Calculated properties

crystal  space group  case  measured  theory  remark  result
HgZn2Te3  Cc  As substituting for Te (site 2 of 3), 16.7% As  -  mBJ  -  calculated maximum bandgap in the neighbourhood of the Fermi energy 1.470 eV; calculated ε(lowest unoccupied) − ε(highest occupied) 0.000 eV
HMnOCl  #36  zinc substituting for manganese, 1 in 8  -  r2SCAN  -  calculated maximum bandgap in the neighbourhood of the Fermi energy 2.908 eV; calculated ε(lowest unoccupied) − ε(highest occupied) 2.908 eV
ordered Mg1.5Cd0.5SnO3  #6  neutral native magnesium interstitial, 24-atom cell  -  LDA  doubtful  calculated maximum bandgap in the neighbourhood of the Fermi energy 0.530 eV
ordered Cd0.6Hg0.4Se  #44  -  -  r2SCAN  -  calculated maximum bandgap in the neighbourhood of the Fermi energy 0.319 eV; calculated ε(lowest unoccupied) − ε(highest occupied) 0.319 eV
Cs2SnHgBr6  #148  neutral native bromine interstitial, 30-atom cell  -  r2SCAN  -  calculated maximum bandgap in the neighbourhood of the Fermi energy 0.705 eV; calculated ε(lowest unoccupied) − ε(highest occupied) 0.000 eV
Ca4IrO6  R-3c  P substituting for O, 8.33% P  -  HSE06  -  calculated maximum bandgap in the neighbourhood of the Fermi energy 1.218 eV; calculated ε(lowest unoccupied) − ε(highest occupied) 1.028 eV; cell spin magnetic moment 1 μB; maximum local spin moment 0.264 μB
ZnCN2  #5  -  ZnCN2 (I-42d): band gap = 4.32 eV (indirect gap)  r2SCAN+D3(BJ)-ATM  -  calculated maximum bandgap in the neighbourhood of the Fermi energy 3.843 eV; calculated ε(lowest unoccupied) − ε(highest occupied) 3.843 eV
LiSrCrF6  #149  -  -  HSE06  -  calculated maximum bandgap in the neighbourhood of the Fermi energy 5.941 eV; calculated ε(lowest unoccupied) − ε(highest occupied) 5.941 eV; maximum local spin moment 2.862 μB